DFT results

According to LDA, γ-P3N5 (biaxially strained by -1.2% in the (001) plane) has a lattice parameter a of 2.579 Å, a lattice parameter b of 12.65 Å, a cell length c of 4.374 Å, a crystal density of 3.793 g/cm³, a ⟨dNN⟩ of 1.657 Å and a smallest first-neighbour distance of nitrogen of 1.570 Å. Experiment gives P3N5 (Imm2) a = 2.617 Å (powder, synchrotron XRD, on the paper's own axes). Experiment gives unstrained P3N5 (γ, Imm2) a density of 3.65 g/cm³. According to GGA-PBEsol, Au3CuSn4 in P2/m has a lattice parameter a of 5.439 Å, a lattice parameter b of 4.308 Å, a cell length c of 7.354 Å, a crystal density of 10.88 g/cm³, a ⟨dNN⟩ of 2.730 Å and a ∠(a, c) of the conventional cell of 90.51 degrees. According to PBE+D3(BJ), Nb2Mo2SSe7 in P3m1 (uniaxially strained by -0.8% along [1-100]) has a lattice parameter a of 3.315 Å, a cell length c of 25.06 Å, a crystal density of 6.670 g/cm³, a ⟨dNN⟩ of 2.531 Å, a smallest first-neighbour distance of selenium of 2.529 Å and a maximum distance from Se to its first-shell neighbors of 2.591 Å. According to GGA-PBEsol, PdNi5Al6 in C2/m (biaxially strained by +1.5% in the (010) plane) has a lattice parameter a of 8.337 Å, a lattice parameter b of 5.677 Å, a cell length c of 6.568 Å, a crystal density of 6.321 g/cm³, a ⟨dNN⟩ of 2.492 Å and a smallest first-neighbour distance of nickel of 2.484 Å. At the GGA-PBEsol level, Sc3In2AlN6 in C2/m (biaxially strained by -0.8% in the (001) plane) shows a lattice parameter a of 10.45 Å, a lattice parameter b of 3.148 Å, a cell length c of 8.934 Å, a crystal density of 5.931 g/cm³, a ⟨dNN⟩ of 2.178 Å and a smallest first-neighbour distance of nitrogen of 2.113 Å. According to GGA-PBE, Zr3Te2S in R32 (biaxially strained by +1.6% in the (0001) plane) has a lattice parameter a of 6.490 Å, a cell length c of 11.11 Å, a crystal density of 6.897 g/cm³, a ⟨dNN⟩ of 2.817 Å, a smallest first-neighbour distance of zirconium of 2.798 Å and a maximum distance from Zr to its first-shell neighbors of 2.899 Å. According to GGA-PBE, pyrite-type GeO2 (at 8 GPa) has a lattice parameter a of 4.716 Å, a crystal density of 6.626 g/cm³, a ⟨dNN⟩ of 1.927 Å and a mean Ge-site bond distance (CN = 6) of 1.927 Å. In experiments on GeO2 (amorphous) at ambient pressure, the density is 3600 kg/m³, or 3.6 g/cm³. According to GGA-PBEsol, Ni3In2PBr in R3m has a lattice parameter a of 5.361 Å, a cell length c of 13.78 Å, a crystal density of 7.501 g/cm³, a ⟨dNN⟩ of 2.328 Å, a smallest first-neighbour distance of bromine of 2.353 Å and a maximum distance from Br to its first-shell neighbors of 2.353 Å. At the GGA-PBE level, EuZn2PAs in P3m1 shows a lattice parameter a of 4.170 Å, a cell length c of 6.943 Å, a crystal density of 6.170 g/cm³, a ⟨dNN⟩ of 2.604 Å, a smallest first-neighbour distance of arsenic of 2.526 Å and a maximum distance from As to its first-shell neighbors of 2.632 Å. According to GGA-PBEsol, PdNiSi2 in Pmc21 (+1% biaxial strain in the (100) plane) has a lattice parameter a of 3.323 Å, a lattice parameter b of 5.905 Å, a cell length c of 5.403 Å, a crystal density of 6.931 g/cm³, a ⟨dNN⟩ of 2.333 Å and a smallest first-neighbour distance of nickel of 2.307 Å. According to GGA-PBEsol, K2SnCl6 in Fm-3m (at 1 GPa) has a lattice parameter a of 9.773 Å, a crystal density of 2.915 g/cm³ and a ⟨dNN⟩ of 2.659 Å. In experiments on K2SnCl6 (Fm-3m) at ambient pressure, the density is 2.687 g/cm³ (specific gravity). In experiments on K2SnCl6 (K2PtCl6 type, Fm-3m) at ambient pressure, a = 10.003 Å. According to GGA-PBEsol, IrCoSi2 in P21 (+1.2% uniaxial strain along [001]) has a lattice parameter a of 4.541 Å, a lattice parameter b of 4.575 Å, a cell length c of 4.634 Å, a crystal density of 10.60 g/cm³, a ⟨dNN⟩ of 2.360 Å and a smallest first-neighbour distance of iridium of 2.388 Å. At the GGA-PBEsol level, spinel NiCo2S4 shows a lattice parameter a of 9.193 Å, a crystal density of 5.212 g/cm³, a ⟨dNN⟩ of 2.159 Å, a smallest first-neighbour distance of sulfur of 2.135 Å and a maximum distance from S to its first-shell neighbors of 2.218 Å. As measured, it has a = 9.392 Å (spinel). At the GGA-PBE level, BaSrAl7Ge in P4mm (+1% biaxial strain in the (001) plane) shows a lattice parameter a of 4.617 Å, a cell length c of 10.93 Å, a crystal density of 3.466 g/cm³, a ⟨dNN⟩ of 2.837 Å, a smallest first-neighbour distance of strontium of 3.504 Å and a maximum distance from Sr to its first-shell neighbors of 3.539 Å. According to GGA-PBEsol, InGaAsSb in P3m1 has a lattice parameter a of 4.292 Å, a cell length c of 7.145 Å, a crystal density of 5.554 g/cm³ and a ⟨dNN⟩ of 2.608 Å. According to GGA-PBE, TiCo2Al in P4/mmm (biaxially strained by +2% in the (001) plane) has a lattice parameter a of 3.005 Å, a cell length c of 5.603 Å, a crystal density of 6.327 g/cm³, a ⟨dNN⟩ of 2.544 Å, a smallest first-neighbour distance of aluminum of 2.546 Å and a maximum distance from Al to its first-shell neighbors of 2.546 Å. According to GGA-PBEsol, ordered Zr0.5Ti0.5O2 in P21/m has a lattice parameter a of 5.275 Å, a lattice parameter b of 3.379 Å, a cell length c of 7.425 Å, a crystal density of 5.248 g/cm³, a ⟨dNN⟩ of 1.977 Å and a ∠(a, c) of the conventional cell of 103.8 degrees. Experimentally, Zr0.5Ti0.5O2 (orthorhombic, Pbcn) has a density of 5.15 g/cm³ (theoretical density from unit cell). At the GGA-PBE level, ordered Ga0.5Al0.5N in Cm (biaxially strained by +1.2% in the (001) plane) shows a lattice parameter a of 11.79 Å, a lattice parameter b of 3.211 Å, a cell length c of 7.467 Å, a crystal density of 4.554 g/cm³, a ⟨dNN⟩ of 1.930 Å and a smallest first-neighbour distance of nitrogen of 1.906 Å. According to GGA-PBEsol, ZrTiVN in P-6m2 has a lattice parameter a of 3.009 Å, a cell length c of 14.22 Å, a crystal density of 6.075 g/cm³, a ⟨dNN⟩ of 2.317 Å, a smallest first-neighbour distance of zirconium of 2.237 Å and a maximum distance from Zr to its first-shell neighbors of 2.237 Å. According to GGA-PBEsol, Ge2SnSiO8 in Immm (biaxially strained by -2.4% in the (010) plane) has a lattice parameter a of 5.709 Å, a lattice parameter b of 6.318 Å, a cell length c of 6.234 Å, a crystal density of 6.204 g/cm³, a ⟨dNN⟩ of 1.824 Å and a smallest first-neighbour distance of tin of 1.954 Å. According to GGA-PBE, rutile IrO2 (uniaxially strained by +2% along [001]) has a lattice parameter a of 4.511 Å, a cell length c of 3.254 Å, a crystal density of 11.25 g/cm³, a ⟨dNN⟩ of 1.980 Å, a smallest first-neighbour distance of oxygen of 1.980 Å and a maximum distance from O to its first-shell neighbors of 2.027 Å. Experimentally, unstrained IrO2 (rutile, P42/mnm) has a = 4.49, c = 3.14 Å. Experimentally, unstrained IrO2 (tetragonal, P42/mnm) has a density of 11.7 g/cm³ (298 K). According to GGA-PBE, SmNiGe3 in Cmmm has a lattice parameter a of 4.128 Å, a lattice parameter b of 21.82 Å and a cell length c of 4.150 Å. According to GGA-PBEsol, WMnCo2P2 in Pmn21 (biaxially strained by +1% in the (100) plane) has a lattice parameter a of 3.498 Å, a lattice parameter b of 5.857 Å, a cell length c of 6.731 Å, a crystal density of 10.08 g/cm³, a ⟨dNN⟩ of 2.277 Å and a smallest first-neighbour distance of cobalt of 2.190 Å. According to GGA-PBE, Na3V4Au in Pmmn has a lattice parameter a of 5.442 Å, a lattice parameter b of 11.37 Å and a cell length c of 6.331 Å. According to GGA-PBEsol, W3MoO12 in P4 (+2% biaxial strain in the (001) plane) has a lattice parameter a of 5.345 Å, a cell length c of 7.846 Å, a crystal density of 6.219 g/cm³, a ⟨dNN⟩ of 1.831 Å, a smallest first-neighbour distance of molybdenum of 1.737 Å and a maximum distance from Mo to its first-shell neighbors of 1.900 Å. At the GGA-PBEsol level, Ge3SiO8 in Cmmm shows a lattice parameter a of 6.162 Å, a lattice parameter b of 6.185 Å, a cell length c of 5.677 Å, a crystal density of 5.740 g/cm³, a ⟨dNN⟩ of 1.833 Å and a smallest first-neighbour distance of germanium of 1.873 Å. At the r²SCAN level, Ge2In2STe4 in Cm (at 4 GPa) shows a lattice parameter a of 12.79 Å, a lattice parameter b of 5.792 Å, a cell length c of 8.911 Å, a crystal density of 6.491 g/cm³, a ⟨dNN⟩ of 2.730 Å and a smallest first-neighbour distance of sulfur of 2.559 Å. At the GGA-PBE level, GaN (at 7.5 GPa) shows a lattice parameter a of 3.176 Å, a cell length c of 5.174 Å, a crystal density of 6.152 g/cm³, a ⟨dNN⟩ of 1.942 Å, a smallest first-neighbour distance of nitrogen of 1.942 Å and a maximum distance from N to its first-shell neighbors of 1.949 Å. Experimentally, GaN (hexagonal, P63mc) at ambient pressure has a = 3.189, c = 5.182 Å (300 K). Experimentally, GaN (wurtzite, P63mc) at ambient pressure has a density of 6.1 g/cm³ (300 K). At the GGA-PBE level, orthorhombic MgSiN2 in Pna21 shows a lattice parameter a of 5.309 Å, a lattice parameter b of 6.495 Å, a cell length c of 5.027 Å, a crystal density of 3.081 g/cm³, a ⟨dNN⟩ of 1.836 Å and a smallest first-neighbour distance of nitrogen of 1.745 Å. Experiment gives it a = 5.271, b = 6.469, c = 4.984 Å (10 K, time-of-flight neutron powder diffraction, on the paper's own axes) and a density of 3140 kg/m³, or 3.14 g/cm³ (ceramic, 300 K). At the rev-vdW-DF2 level, Ge4S2SeTe in Pm shows a lattice parameter a of 4.460 Å, a lattice parameter b of 3.874 Å, a cell length c of 10.94 Å, a crystal density of 4.928 g/cm³, a ⟨dNN⟩ of 2.510 Å and a ∠(a, c) of the conventional cell of 90.65 degrees. According to GGA-PBEsol, Pt2Ni2SiGe3 in Pm (biaxially strained by -1.5% in the (001) plane) has a lattice parameter a of 5.365 Å, a lattice parameter b of 3.498 Å, a cell length c of 6.046 Å, a crystal density of 11.03 g/cm³, a ⟨dNN⟩ of 2.357 Å and a smallest first-neighbour distance of germanium of 2.305 Å. At the PBE+U level, EuAgCu5 in Pnma shows a lattice parameter a of 8.473 Å, a lattice parameter b of 5.059 Å and a cell length c of 10.58 Å.